CsSbS6 (P21/c): theory against experiment

Band gap. Experiment gives 2.25 eV (experimental gap quoted from McCarthy and Kanatzidis). Calculations give 2.31 eV with hybrid DFT (HSE06) and 1.80 eV with r2SCAN+rVV10.